Mg5S4Se (space group R3m, rhombohedral) by HSE06 (remark: without LO-TO splitting) → highest zone-center phonon frequency 409 cm-1
LiNaHgF6 (space group P312, trigonal) by PBEsol (remark: without LO-TO splitting) → highest zone-center phonon frequency 419 cm-1
Zn5S4Te (space group P3m1, trigonal), -3% strain along [1-100], no Poisson relaxation by r2SCAN (remark: without LO-TO splitting) → highest zone-center phonon frequency 351 cm-1
TiIrCu2 (space group P4/mmm, tetragonal) by PET-OMat-S (machine-learned potential) (remark: without LO-TO splitting) → highest zone-center phonon frequency 255 cm-1
Sn6SiO8 (space group F-43m, cubic) by PBEsol (remark: without LO-TO splitting) → highest zone-center phonon frequency 822 cm-1
CoAu3 (space group P4/mmm) by HSE06 (remark: not the ground state; without LO-TO splitting) → highest zone-center phonon frequency 201 cm-1
Na2TlInBr4 (space group P2/m, monoclinic), -1.5% [100] uniaxial strain by HSE06 (remark: without LO-TO splitting) → highest zone-center phonon frequency 145 cm-1
WAl5 (space group R32, rhombohedral) by EAM (force field) (remark: doubtful: it relaxed to a cell whose proportions differ from the given one's by over 8%; without LO-TO splitting) → highest zone-center phonon frequency 275 cm-1
Pb3SnS2Se2 (space group Cmmm), at 6 GPa by PET-MAD-S 1.6 (machine-learned potential) (remark: without LO-TO splitting) → highest zone-center phonon frequency 242 cm-1
AlInO3 (space group P63/mmc) by r2SCAN (remark: without LO-TO splitting) → highest zone-center phonon frequency 781 cm-1
TiAg (space group P4/mmm) by rev-vdW-DF2 (remark: without LO-TO splitting) → highest zone-center phonon frequency 209 cm-1
Ta2Rh2In (space group I4/mmm, tetragonal) by PET-OMAD-S (machine-learned potential) (remark: without LO-TO splitting) → highest zone-center phonon frequency 192 cm-1
Hf4CuGa (space group I422, tetragonal) by r2SCAN (remark: without LO-TO splitting) → highest zone-center phonon frequency 267 cm-1
titanium trialuminide (TiAl3) (space group Pm-3m, cubic), using the TiRu3 cell parameters by HISS+SOC (remark: without LO-TO splitting) → highest zone-center phonon frequency 439 cm-1
AgCuBr6 (space group R-3) by r2SCAN (remark: without LO-TO splitting) → highest zone-center phonon frequency 195 cm-1
1T-platinum disulfide (space group P-3m1, trigonal) by SevenNet-l3i5+D3(BJ) (machine-learned potential) (remark: without LO-TO splitting) → highest zone-center phonon frequency 301 cm-1; vs experiment: PtS2 (P-3m1): highest zone-centre phonon 343 cm⁻¹ (film, Raman)